Computed values

Q: What does DFT-r2SCAN give for hexagonal sodium tungsten phosphide (Na6WP4) (P6_3mc)?
A: The lattice thermal conductivity along the most conductive direction at 300 K (BTE, r2SCAN) is 2.22 W/(m·K).

As measured, InTe (Fm-3m) has a volume of 29.22 Å³/atom (diffraction).
Q: What does r²SCAN+rVV10 give for tetragonal InTe (I4/mcm)?
A: The mean atomic volume is 32.0 A^3/atom.

Q: What does r²SCAN+rVV10 give for orthorhombic La-Ni-Zn compound La11Ni4Zn9 (Cmmm)?
A: The modulus of elasticity in shear is 23 GPa and the modulus of elasticity is 60 GPa.

Task: estimate the DFT-r2SCAN result for hexagonal calcium zinc oxide (Ca3ZnO4) (P6_3mc).
Answer: lattice thermal conductivity along the most conductive direction at 300 K (BTE, r2SCAN) 16.23 W/(m·K)